Simulation summary

AM05 predicts that NbAsP (C2/m) (+1.2% shear strain between [001] and [010]) has a calculated band gap of 0.0 eV.

OFR2 gives TaNbCN (Pmma) a calculated band gap of 0.0 eV.

HISS predicts that CoRuPd4Al6 (I4/mmm) has a calculated band gap of 0.0 eV.

PBEsol gives the Sr-Mg-In-Pd compound SrMgIn₄Pd₂ (Immm, #71) a calculated band gap of 0.0 eV.

LDA gives the Mg-Hf-Zn-Ga compound MgHfZnGa (Pmmm, #47) a calculated band gap of 0.0 eV.

PBEsol0 predicts that ordered Cd₀.₄Hg₀.₄Zn₀.₂S (I4̄m2, #119) has a calculated band gap of 2.1 eV.

HSE06 gives ordered Mo₀.₂₅W₀.₇₅O₂ (Pm3̄m, #221) a calculated band gap of 1.9 eV.

evGW0@PBEsol gives Ca3Zn5O8 (P3m1) a calculated band gap of 2.8 eV.

PBEsol gives MnRh2Si (Fm-3m) a calculated band gap of 0.0 eV.

r2SCAN predicts that Ta₄CO₃ (Pm3̄m, #221) has a calculated band gap of 0.0 eV.

PBEsol gives YNb3Al8 (R3m) a calculated band gap of 0.0 eV.

DD-r2SCANH predicts that B₂NP (Pmc2₁, #26) ((100) in-plane biaxial strain of -3.6%, no out-of-plane cell relaxation) has a calculated band gap of 1.4 eV.

HSE12s gives Ti3SnO8 (Immm) a calculated band gap of 3.8 eV.

r2SCAN+SOC predicts that MoRu2Si (P4/mmm) has a calculated band gap of 0.0 eV.

LDA predicts that 3R-MoSSe ((0001) in-plane biaxial strain of +1.5%, no out-of-plane cell relaxation) has a calculated band gap of 0.6 eV. Experimentally, MoSSe (P3m1) has an optical gap of 1.78 eV (film, 1 layer, 0 K, photoluminescence of the neutral exciton).

HISS predicts that Sc2YAl2N5 (R3m) (+3% biaxial strain in the (0001) plane) has a calculated band gap of 1.8 eV.

HISS gives ordered NiAl₀.₇₅In₁.₂₅ (P4̄3m, #215) a calculated band gap of 0.0 eV.

HSE06 gives La₂MnO₄ (lanthanum manganese oxide) (I4/mmm, #139) (remark: doubtful: the run may have ended in a false, metastable or unconverged electronic or spin state) a calculated band gap of 2.2 eV.

HSE06 predicts that MgCd3S4 (P3m1) (+3% uniaxial strain along [0001]) has a calculated band gap of 2.4 eV.

r2SCAN predicts that In5N2P2As (R3m) (+2.4% biaxial strain in the (0001) plane) has a calculated band gap of 0.0 eV.

PBEsol predicts that Sc₂Se₃ (scandium(III) selenide) (Pnma, #62) (+1.5% isotropic strain within the (001) plane) (remark: doubtful: the gap is so narrow that the bands may be crossed or inverted) has a calculated band gap of 0.0 eV. As measured, unstrained Sc2Se3 (Fddd) has a band gap of 2.13 eV.

PBEsol predicts that Ag₂ZnSiS₄ (I4̄, #82) has a calculated band gap of 1.6 eV. In the lab, Ag2ZnSiS4 (Pc) shows an optical gap of 3.28 eV.

r2SCANh gives zinc blende ZnS a calculated band gap of 3.4 eV. As measured, it has a band gap of 3.68 eV (zincblende, 300 K).

PBEsol predicts that TlSbF4 (C2) (+1% biaxial strain in the (001) plane) (remark: doubtful: it relaxed to a cell whose proportions differ from the given one's by over 8%) has a calculated band gap of 4.0 eV.